DFT results

DFT (r2SCAN) run on PbCd5Se6 (lead cadmium selenide) in C2/m, monoclinic, at the lattice parameters of PbSn5Se6 (remark: doubtful: a control may not isolate what it is meant to, or may not be quite as described; without LO-TO splitting) finished: highest zone-center phonon = 157 cm-1
DFT (r2SCAN) run on Rb2PdS2 (rubidium palladium sulfide) in Immm, orthorhombic, at the lattice parameters of K2PdS2 finished: mean distance to the nearest neighbour = 2.722 Å, mean distance from the Rb site to its 17 nearest neighbours = 3.637 Å
rVV10 run on SrGe2Br6 in C2/m, monoclinic finished: volume = 32 Å³/atom
hybrid DFT (HSE06) run on TiHfSi2 (titanium hafnium silicide) in Pmc21, orthorhombic finished: calculated band gap = 0.0 eV
r2SCAN+rVV10 run on NbNi2 intermetallic in Cmcm, orthorhombic finished: formation energy = -0.2 eV/atom
PET-OMAD-S (machine-learned potential) run on Sc2ZnSb in Amm2 finished: volume = 21 Å³/atom
hybrid DFT (HSE06) run on Ba3Sc2Cu2O5S2 in I4/mmm, tetragonal finished: calculated band gap = 3.1 eV [observed: band gap 3.24 eV (powder, diffuse reflectance)]
DFT (PBEsol) run on CV2 in P-3m1, trigonal, uniaxial strain ε = +2.4% along [11-20] (remark: doubtful: the cells may differ in a second way, such as a distortion that only some of them made, so their differences needn't come from the stated change) finished: lowest optical phonon at the zone centre (negative if imaginary) = 251.0 cm⁻¹
MACE-MPA-0 (machine-learned potential) run on Rb2MoCl4Br2 in I4/mmm finished: lowest optical phonon at the zone centre (negative if imaginary) = 13.46 cm⁻¹
evGW0@PBEsol run on MgAl2TiO6 (magnesium aluminum titanium oxide) in R3, rhombohedral, ε = -3.6% along [0001], all other strain components zero finished: calculated smallest direct gap = 6.536 eV
DFT (r2SCAN) run on Pt3Ga intermetallic in Pm-3m, cubic, at the lattice parameters of Pt3Sn finished: density of states within about 0.2 eV of the Fermi level = 0.747 states/eV per atom, mean Fermi velocity = 3.351 10⁵ m/s
SevenNet-l3i5 (machine-learned potential) run on RbKZnO2 (rubidium potassium zinc oxide) in I4mm, tetragonal finished: volume = 23 Å³/atom